First-principles data

At the SCAN level, the (11-20) surface of YAlO3 in R-3c (10.6 Å film) shows a calculated electronic band gap of 4.55 eV.
According to HSE06@PBE, an atomically thin sheet of rhombohedral PbBr2 (plumbous bromide) in No. 166 (number of layers: 3) has a calculated electronic band gap of 3.44 eV. In experiments on bulk PbBr2 (Pnma), the band gap is 4.23 eV (from exciton spectrum).
According to HSE06@PBE, cubic CaMgGe in No. 216 has a calculated electronic band gap of 1.13 eV.
At the HSE06@PBE level, a (0 0 1)-oriented surface of cubic MgF2 (magnesium difluoride) in No. 205 (7.4-Å-thick slab) shows a calculated electronic band gap of 7.83 eV. Experiment gives bulk MgF2 (P42/mnm) a band gap of 12.4 eV (reflectance).
According to DFT-r2SCAN, the (110) surface of B2 ScAl in Pm-3m (7.1 Å film) has a calculated electronic band gap of 0.00 eV.
At the HSE06@PBE level, chalcopyrite cadmium tin diphosphide in No. 122 shows a calculated electronic band gap of 1.05 eV. Measurements on CdSnP2 (I-42d) find a band gap of 1.17 eV (chalcopyrite, direct, lowest interband transition A).
At the DFT-r2SCAN level, the (110) surface of TiSnS4 in Imma (12.5 Å film) shows a calculated electronic band gap of 0.75 eV.
At the HSEsol level, a (10-10)-oriented hexagonal cadmium(II) selenide surface (7.4-Å-thick slab) shows a calculated electronic band gap of 2.22 eV. In experiments on bulk CdSe (hexagonal, P63mc), the band gap is 1.74 eV.
At the DFT-PBE level, a (0 1 0)-oriented orthorhombic AuGa surface in No. 62 (3.7-Å-thick slab) shows a calculated electronic band gap of 0.00 eV. When bulk AuGa (B31, Pnma) is measured, the band gap is 0 eV (a metal, no gap).
At the GW (G0W0 from PBE) level, zinc blende SiGe in No. 216 shows a calculated electronic band gap of 1.03 eV. Experiment gives Si0.5Ge0.5 (alloy, amorphous) an optical gap of 1.45 eV (film, hydrogenated a-Si,Ge:H, about 50 at.% Ge, glow discharge, Tauc plot).
According to DFT-PBE, an atomically thin sheet of HfZr2S6 has a calculated electronic band gap of 1.21 eV.
At the HSE06@PBE level, a sheet of InOBr in Pmmn (2 layers) shows a calculated electronic band gap of 3.27 eV.